First-principles data

## SnGe [P63/mmc], (11-20)-oriented surface, 6.2 Å film
DFT (LDA) results
density of states within about 0.2 eV of the Fermi level: 0.651 states/eV per atom

## WC-type tantalum nitride, neutral N vacancy, 36-atom cell, Ta-rich
PET-OMat-S (machine-learned potential) results
formation energy: 1.5 eV

## W2Se3Te [P3m1], Sb dopant on a Te site, 1 in 4
DFT (PBE) results
remark: doubtful: the moment doesn't fit the electron count, so bands are partly filled on this k-mesh
net spin moment of the cell: 0.620 μB
largest spin moment on one atom: 0.105 μB

## filled skutterudite LaFe4P12, neutral P vacancy, 34-atom cell, from the pure elements
PET-OMat-S (machine-learned potential) results
formation energy: 3.3 eV

## galena (PbS) [Fm-3m], (001) surface, 14.7 Å film
DFT (r2SCAN) results
remark: doubtful: it includes the strain energy of another functional's geometry
surface energy: 0.2 J/m²

## Sn2SeTe [R-3m], (11-20)-oriented surface, 6.5 Å film
revTPSS results
work function: 4.3 eV

## silicon carbide [Cm], neutral C vacancy (next to 3 C), 30-atom cell
DFT (r2SCAN) results
mean outward shift of the defect site's first shell of neighbours: 0.368 Å
largest shift of a host atom: 0.433 Å

## PtCuAl4 [I422]
DFT (PBE) results
density of states within about 0.4 eV of the Fermi level: 0.379 states/eV per atom

## Pd3Ni4Ge4Si [Fmm2]
DFT (r2SCAN) results
lattice constant a: 7.452 Å
lattice constant b: 7.453 Å
lattice constant c: 11.87 Å

## rock-salt CsCl [Fm-3m], (110) surface, 4.9 Å film
r2SCAN+rVV10 results
remark: doubtful: it includes the strain energy of another functional's geometry
surface energy: 0.2 J/m²

## BiSbSeTe2 [R3m], sheet, 1 layer
rSCAN results
remark: doubtful
electron affinity: 4.4 eV

## titanium dioxide [Fd-3m], F dopant on an O site, 6.25% F
DFT (PBEsol) results
remark: doubtful
net spin moment of the cell: 0.407 μB
largest spin moment on one atom: 0.078 μB

## rhombohedral bismuth [R-3m], (10-11)-oriented surface, 15.1 Å film
BLYP results
work function: 4.1 eV
experiment: Bi (R-3m): work function = 4.17 eV (mean of literature values, contact potential)

## bismuth tellurochloride [P63mc], 2D sheet, 3 layers
r2SCAN+rVV10 results
cleavage energy: 0.3 J/m²

## Ta3Al5 [Pmmm], neutral Ta vacancy (next to 10 Al and 2 Ta), 32-atom cell
DFT (r2SCAN) results
density of states within about 0.4 eV of the Fermi level: 0.416 states/eV per atom

## RbAuO [I4/mmm], (110)-oriented surface, 14.0 Å film
HSE06@PBE results
remark: doubtful: the step to a band edge, which was taken from another method's bands, may not hold here
computed band gap: 2.9 eV

## MgCd2Cl6 [P-31m], 2D sheet, 3 layers
PBE+D3(BJ) results
electron affinity: 4.1 eV

## GeSiO4 [P21/c], (001)-oriented surface, 4.7 Å film
HSE06@PBE results
computed band gap: 6.1 eV

## gallium(II) sulfide [R-3m], 2D sheet, 2 layers
DFT (LDA) results
electron affinity: 4.3 eV

## TiCoSi [Pnma], (001)-oriented surface, 10.3 Å film
rev-vdW-DF2 results
work function: 3.7 eV

## manganese telluride [P63/mmc], (11-20)-oriented surface, 4.1 Å film
DFT (PBEsol) results
remark: not the ground state
surface energy: 0.4 J/m²

## Mn2AuAl [Pmmm], (110) surface, 9.0 Å film
WC results
remark: doubtful: it includes the strain energy of another functional's geometry
surface energy: 1.5 J/m²

## In2AlNP2 [P3m1]
PET-OMat-S (machine-learned potential) results
formation energy: -0.2 eV per atom

## selenium [C2]
revPBE+D3(BJ) results
computed band gap: 0.4 eV
experiment: Se (hexagonal, P3121): band gap = 1.74 eV (300 K)

## In2GaAl2P5 [Cm], (010)-oriented surface, 8.0 Å film
DFT (PBE) results
mean distance to the nearest neighbour: 2.396 Å
distance between the film's outermost nuclei: 6.668 Å
shortest distance between two atoms: 2.339 Å

## GaAl4Sb5 [Imm2], (100)-oriented surface, 4.4 Å film
DFT (r2SCAN) results
mean distance to the nearest neighbour: 2.612 Å
distance between the film's outermost nuclei: 2.730 Å
shortest distance between two atoms: 2.599 Å

## orthorhombic tungsten ditelluride, 2D sheet, 1 layer
DFT (LDA) results
work function: 4.7 eV
experiment: WTe2 (Pmn21): work function = 4.9 eV ((001) face, laser ARPES)

## Ag3Cu3Sn2 [Pmm2], Cd dopant on an Ag site (site 1 of 2), under -0.75% of biaxial strain in the (100) plane (on the ordered crystal's own axes), 8.33% Cd
DFT (LDA) results
density of states within about 0.4 eV of the Fermi level: 0.262 states/eV per atom

## Ge2Si [Cm], neutral Si-on-Ge antisite (next to 4 Ge), 30-atom cell, Ge-rich
DFT (PBEsol) results
formation energy: 0.0 eV

## Sc4AlGaN6 [C2/m], (010)-oriented surface, 9.2 Å film
DFT (r2SCAN) results
ionization potential: 3.6 eV

## Ni2GeSi [P21/m], (010) surface, 6.8 Å film
DFT (PBE) results
density of states within about 0.2 eV of the Fermi level: 0.445 states/eV per atom

## InBSb2 [P-4m2]
DFT (PBEsol) results
density of states within about 0.4 eV of the Fermi level: 0.177 states/eV per atom